DFT (PBEsol) run on Ba6Ni5O15 in No. 155, +2% biaxial strain in the (10-10) plane finished: mean atomic volume = 13.9 Å³/atom
r2SCAN meta-GGA run on In2AlGaP2As2 in No. 46 finished: formation energy from the elements = -0.45 eV/atom
DFT-LDA run on lead monoxide (PbO) in No. 129 finished: compression modulus = 43 GPa [experiment: bulk modulus = 23.1 GPa (powder, high-pressure X-ray diffraction)]
PET-OMAD-S (machine-learned potential) run on HfZr2Pt4Bi4 in No. 121 finished: lowest q = 0 optical phonon frequency ν_opt (minus sign if imaginary) = 65.51 cm^-1